Calculated properties

compound & symmetry & case & theory & remark & result & expt. \\
\hline
tetragonal zinc tin antimonide(001) surface & P-4m2 & 9.4 Å film & PBE+D3(BJ) & doubtful: it includes the strain energy of another functional's geometry & surface energy 0.45 J m-2 & - \\
orthorhombic GeSnO4(010) surface & Cmmm & 13.3 Å film & DFT (PBEsol) & - & IP 7.68 eV & - \\
trigonal V2NbBC2 & P3m1 & - & MACE-MPA-0 (machine-learned potential) & - & V/N 10.0 Å³ per atom & - \\
monoclinic InGaAl2O6 & Cm & - & SevenNet-l3i5 (machine-learned potential) & - & shear modulus (VRH average) 69.67 GPa; E_VRH 181.6 GPa; highest zone-center phonon frequency of the computed cell 762.7 cm-1; Voigt-Reuss-Hill Poisson ratio ν_VRH 0.303; longitudinal sound speed in the polycrystalline material 7.050 km/s; aggregate shear-wave velocity VS 3.745 km/s & - \\
orthorhombic tin selenide & Pnma & sheet, 2 layers & rev-vdW-DF2 & - & calculated Eg 0.80 eV & SnSe (alpha phase, Pnma): band gap = 1.4 eV (few layers, film, 6 layers, 4.2 K, scanning tunneling spectroscopy) \\
hexagonal Mn3Pt(10-10) surface & P63/mmc & 8.9 Å film & DFT-LDA & doubtful & workfunction 5.25 eV & - \\
CsCl-type MnRh(110) surface & - & 12.7 Å film & r2SCAN+rVV10 & - & magnetic moment per atom 2.21 μB per atom & - \\
tetragonal bismuth oxyselenide(100) surface & I4/mmm & 5.8 Å film & r2SCAN meta-GGA & - & workfunction 4.37 eV & - \\
trigonal InGaSeTe & P3m1 & sheet, 3 layers & PBE+D3(BJ) & - & electron effective mass 0.15 m0 & - \\
rock-salt sodium fluoride & - & - & mBJ & - & calculated Eg 11.12 eV & band gap = 11.6 eV (NaCl structure) \\
rhombohedral LiGdSe2(11-20) surface & R-3m & 4.1 Å film & DFT (PBEsol) & - & maximum local spin moment 6.893 μ_B & - \\
hexagonal Mg2Sc & P63/mmc & substitutional aluminum on the magnesium site, 25% Al & r2SCAN meta-GGA & - & cell parameter a 3.209 angstrom; cell parameter along the c axis 15.10 angstrom; average of the 12 shortest interatomic distances from the doping site 3.082 angstrom; volume change per atom -5.267 % & - \\
alpha-iron & - & - & revPBE & - & DOS within ~0.4 eV of EF 0.903 states/eV per atom; spin polarization near EF 37.41 %; maximum local spin moment 2.169 μ_B & ordered moment = 2.2 μB (bcc, for Fe, 0 K, neutron diffraction) \\
monoclinic In2GaAl2As5(010) surface & Cm & 4.2 Å film & PET-MAD-S 1.6 (machine-learned potential) & - & surface energy 0.56 J m-2 & - \\
monoclinic BiInSb4Te9 & Cm & - & PBE+D3(BJ) & - & V/N 31.6 Å³ per atom & - \\
trigonal BaCd2P2 & P-3m1 & neutral barium vacancy, 30-atom cell, from the pure elements & DFT (PBEsol) & doubtful: it includes the strain energy of another functional's geometry & defect formation enthalpy ΔHf 4.66 eV & - \\